[r2SCAN+rVV10] Hf3TiSe7Te in P3m1: mean atomic volume = 25.2 Å³ per atom
[DFT (PBEsol)] K2CaTa2O7 in I4/mmm: elastic Debye temperature θD = 441.5 K
[DFT-LDA] Heusler Co₂MnGa in No. 225: magnetic moment = 1.02 μB per atom; vs measured: saturation moment per atom 1.012 μB (L21 full Heusler (Cu2MnAl type), magnetometry)
[B3PW91] beta-indium monoselenide in No. 194, shear strain of +3.6% between the [11̄00] and [112̄0] directions: calculated bandgap energy = 1.57 eV; vs measured: InSe (P63/mmc): band gap 1.34 eV (as the energy of the lowest free exciton, at 17 K, by optical absorption, on a single crystal)
[DFT (PBEsol)] MoMnAs in No. 129: density of states within about 0.4 eV of the Fermi energy = 0.525 states/eV per atom, energy relative to the ordered F4̄3m structure = 284.5 meV/atom
[DFT (r2SCAN)] ordered Ga₀.₄Sc₀.₆N in No. 12, +1% isotropic strain within the (010) plane: hole conductivity effective mass (directional harmonic mean) = 0.480 m_e, energy relative to the unstrained structure = 2.565 meV/atom, mean in-plane normal stress in the tension-positive convention = 3.950 GPa
[DFT (PBEsol)] Ba₂BiVN₄ in No. 99, pressurized to 16 GPa: density of states within about 0.2 eV of the Fermi energy = 0.220 states/eV per atom
[DFT (PBEsol)] Mg₂ZrTaN₄ in No. 74, 62% unlike-species pairs, Imma ordering: heat of formation = -1.33 eV/atom
[DFT (PBEsol)] LuSc₅Se₄Te₄ in No. 2: mean atomic volume = 25.3 Å³ per atom
[hybrid DFT (HSE06)] TaCr₂AlC₂ in No. 194: second-order elastic constant C13 = 58.11 GPa, second-order elastic constant C33 = 296.5 GPa, second-order elastic constant C44 = 113.7 GPa, largest atomic spin magnetic moment = 2.345 Bohr magnetons, Voigt-Reuss-Hill Poisson ratio ν_VRH = 0.193, polycrystalline longitudinal sound velocity = 6.521 km s⁻¹
[SevenNet-l3i5 (machine-learned potential)] zinc telluride in No. 181: second-order elastic constant C44 = 20.10 GPa, Voigt-Reuss-Hill Poisson ratio ν_VRH = 0.325, polycrystalline longitudinal sound velocity = 3.542 km s⁻¹, transverse sound velocity vt of the polycrystalline aggregate = 1.805 km s⁻¹, elastic Debye temperature θD = 201.6 K; vs measured: ZnTe (F-43m): Poisson's ratio 0.3, longitudinal speed of sound 3.8 km/s (298 K); ZnTe (zincblende, F-43m): Debye temperature 223 K (from elastic constants, low-temperature limit)
[r2SCAN+D3(BJ)] 2H-tantalum diselenide in No. 194: unit cell dimension a = 3.447 Å, lattice parameter c = 12.98 Å, ρ_calc = 8.428 g/cm^3, mean nearest-neighbour distance = 2.591 Å, shortest bond length from Se to its first coordination sphere = 2.591 Å, longest Se–X distance (X = first-shell neighbor) = 2.591 Å; vs measured: a = 3.437, c = 12.8 Å (powder XRD), density 8.66 g/cm³ (2H)
[DFT (PBEsol)] ordered Ta₀.₂Nb₀.₈Ru in No. 10, pressurized to 7.5 GPa: density of states within about 0.2 eV of the Fermi energy = 0.651 states/eV per atom
[PET-MAD-S 1.6 (machine-learned potential)] RuPd₃Ge₄ in No. 6, (001) in-plane biaxial strain of +3%, no out-of-plane cell relaxation: energy relative to the unstrained structure = 23.64 meV/atom, mean in-plane normal stress in the tension-positive convention = 7.509 GPa
[DFT (PBEsol)] Cu₂SiSeS₂ in No. 9: mean distance d_avg of the 4 nearest atoms from the Si site = 2.217 Å
[DFT (PBEsol)] TaPdCuIn in No. 216 (remark: without LO-TO splitting): maximum zone-center phonon frequency (no LO-TO splitting) = 172 cm-1
[AM05+U] americium dioxide in No. 141 (remark: doubtful: it includes the strain energy of another functional's geometry): energy difference ΔE with respect to the fluorite structure = 196.5 meV/atom
[DFT (PBEsol)] cerium(III) oxide in No. 164, -3% isotropic strain within the (112̄0) plane: out-of-plane strain ε⊥ for the (112̄0) orientation = 3.035 %
[RPA@r2SCAN] Ca4AuO5 in I4/m: heat of formation = -2.49 eV/atom
[DFT-LDA] BN in F-43m, +2% biaxial strain in the (111) plane: lowest Γ-point phonon frequency excluding acoustic modes (imaginary reported as negative) = 998.8 cm-1, average electronic part of the relative permittivity = 4.603, directionally averaged long-wavelength refractive index = 2.145, birefringence n∥ − n⊥ relative to the optic axis = -0.031; vs measured: unstrained BN (cubic, F-43m): electronic permittivity 4.5 (300 K); unstrained BN (hexagonal layered (hBN), P63/mmc): size of the birefringence 0.9 (single crystal, at 250 nm, optically negative, imaging spectroscopic ellipsometry); unstrained BN (zinc blende, F-43m): refractive index 2.1 (300 K, infrared)
[DFT (PBEsol)] Np₂Se₅ in No. 137: heat of formation = -0.89 eV/atom
[DFT (r2SCAN)] ZrTaFe2Ir2Ga2 in P-4m2: density of states within about 0.2 eV of the Fermi energy = 0.281 states/eV per atom, spin polarization P close to the Fermi level = 75.84 %, largest atomic spin magnetic moment = 0.855 Bohr magnetons
[DFT-LDA] Sn₃TaTeSe₇ in No. 6 (remark: doubtful: it includes the strain energy of another functional's geometry): heat of formation = -0.33 eV/atom
[DD-RSH-CAM] C4H7N3S2 in P21/c (remark: doubtful: the cells may differ in a second way, such as a distortion that only some of them made, so their differences needn't come from the stated change): calculated bandgap energy = 4.04 eV
[MACE-MPA-0 (machine-learned potential)] Y₂SnGeO₇ in No. 8 (remark: without LO-TO splitting): maximum zone-center phonon frequency (no LO-TO splitting) = 809 cm-1
[DFT (r2SCAN)] Au₃BiO₆ in No. 65: unit cell dimension a = 7.201 Å, b = 10.48 Å, lattice parameter c = 3.680 Å, ρ_calc = 10.71 g/cm^3, mean nearest-neighbour distance = 2.069 Å
[DFT (PBEsol)] RuNi₃Cu₄ in No. 35, shear strain of +1.12% between the [010] and [100] directions: mean nearest-neighbour distance = 2.465 Å, shortest bond length from Ru to its first coordination sphere = 2.443 Å, longest Ru–X distance (X = first-shell neighbor) = 2.595 Å
[DFT (r2SCAN)] Mg₄NiRhFe₂Sb₄ in No. 23 (remark: doubtful: it includes the strain energy of another functional's geometry): heat of formation = -0.31 eV/atom
[hybrid DFT (HSE06)] CaMgS₂ in No. 59: calculated bandgap energy = 3.00 eV
[DFT (PBEsol)] Fe₂Pt₇ in No. 69: ρ_calc = 18.96 g/cm^3, mean nearest-neighbour distance = 2.666 Å, unit cell dimension a = 3.859 Å, b = 11.53 Å, lattice parameter c = 11.63 Å, mean distance d_avg of the 12 nearest atoms from the Fe site = 2.692 Å
[SevenNet-l3i5 (machine-learned potential)] MnNbZn₆ in No. 123: mean atomic volume = 14.7 Å³ per atom
[GLLB-SC] chlorogermane in No. 36, pressurized to 2 GPa: CBM effective mass = 0.58 m_e